NiMn3Te4 [C2/m] by optB88-vdW => density of states at the Fermi level 0.441 states/eV per atom, spin polarisation near the Fermi level 50.86 %, largest spin moment on one atom 3.856 μB
AlB₅N₃P₃ [C2, #5] by PBE+D3(BJ) => energy of formation -0.3 eV per atom
L12 HfIr₃ by PET-OMat-S (machine-learned potential) => bulk modulus 271 GPa [measured: bulk modulus 297.9 GPa (sound velocity)]
bismuth oxytelluride [I4/mmm, #139] by WC => density of states within about 0.2 eV of the Fermi level 0.045 states/eV per atom
sodium tantalate [R-3, #148] by DFT-PBE (remark: doubtful: it includes the strain energy of another functional's geometry) => energy of formation -2.7 eV per atom [measured: NaTaO3 (orthorhombic perovskite, Pnma): formation enthalpy -1378 kJ/mol (powder, 298 K, oxide melt solution calorimetry with thermochemical cycle)]
ordered In₀.₂₅Ga₀.₅Al₀.₂₅Sb [Pm, #6] by DFT-PBE => density 5.036 g/cm³, mean distance to the nearest neighbour 2.715 Å, lattice constant a 7.747 Å, lattice constant b 4.473 Å, lattice constant c 7.751 Å, β of the conventional cell 109.4 °
Hf₄Zr₄C₃N₅ [Cm, #8], sheared by +1.8% between the [100] and [010] axes by DFT-PBEsol => density of states within about 0.4 eV of the Fermi level 0.261 states/eV per atom, energy relative to the unstrained cell 2.563 meV/atom, shear stress 3.846 GPa
Ti₃VC₂N₂ [Cm, #8] by PW91 => density of states within about 0.2 eV of the Fermi level 0.438 states/eV per atom